{"compound": "hexagonal GeNi", "space_group": "No. 194", "method": "DFT (r2SCAN)", "V/N [Å³/atom]": 13.8, "measured": "GeNi (Pnma): volume 13.40 Å³/atom (diffraction)"}
{"compound": "rhombohedral Bi3La2Sr2", "space_group": "No. 166", "method": "r2SCAN+rVV10", "V/N [Å³/atom]": 41.0}
{"compound": "tetragonal BiGeMn4", "space_group": "No. 129", "method": "DFT (r2SCAN)", "V/N [Å³/atom]": 18.1}
{"compound": "VCoAs", "space_group": "Pnma", "method": "DFT (r2SCAN)", "V/N [Å³/atom]": 12.9}
{"compound": "Hf5Ru6Ga2", "space_group": "I4/mmm", "method": "DFT (r2SCAN)", "V/N [Å³/atom]": 16.2}
{"compound": "rhombohedral B9C3N8", "space_group": "No. 166", "method": "DFT (r2SCAN)", "V/N [Å³/atom]": 9.5}
{"compound": "monoclinic C3HfNTi3", "space_group": "No. 6", "method": "DFT (r2SCAN)", "V/N [Å³/atom]": 10.6}
{"compound": "monoclinic CsFNbO6TiY", "space_group": "No. 4", "method": "hybrid DFT (HSE06)", "V/N [Å³/atom]": 14.7}
{"compound": "Ta3AlSi5", "space_group": "C2", "method": "DFT (r2SCAN)", "V/N [Å³/atom]": 14.7}
{"compound": "orthorhombic Al2CaFLaO5", "space_group": "No. 36", "method": "DFT (r2SCAN)", "V/N [Å³/atom]": 10.8}
{"compound": "orthorhombic CsN30Y30", "space_group": "No. 69", "method": "r2SCAN+rVV10", "V/N [Å³/atom]": 16.7}
{"compound": "fergusonite NbO4Y", "space_group": "No. 15", "method": "DFT (PBEsol)", "V/N [Å³/atom]": 12.1, "measured": "volume 12.22 Å³/atom (diffraction)"}
{"compound": "tetragonal Ba3CaFe5LaO13", "space_group": "No. 123", "method": "r2SCAN+U", "V/N [Å³/atom]": 13.3}
{"compound": "trigonal Au3Cs2Cu3S4", "space_group": "No. 164", "method": "r2SCAN+rVV10", "V/N [Å³/atom]": 27.0}
{"compound": "tetragonal As4CoO32Pr8V3", "space_group": "No. 121", "method": "DFT (r2SCAN)", "V/N [Å³/atom]": 14.7}
{"compound": "trigonal ordered Hg0.125Zn0.875S", "space_group": "No. 156", "method": "r2SCAN+rVV10", "V/N [Å³/atom]": 20.1}